BEEF-vdW predicts that potassium enneahydridorhenate (K$_2$ReH$_9$) (space group P$\bar{6}$2m) has a volume of 12.6 Å³/atom. Measurements on K2ReH9 (P-62m) find a volume of 12.30 Å³/atom (diffraction).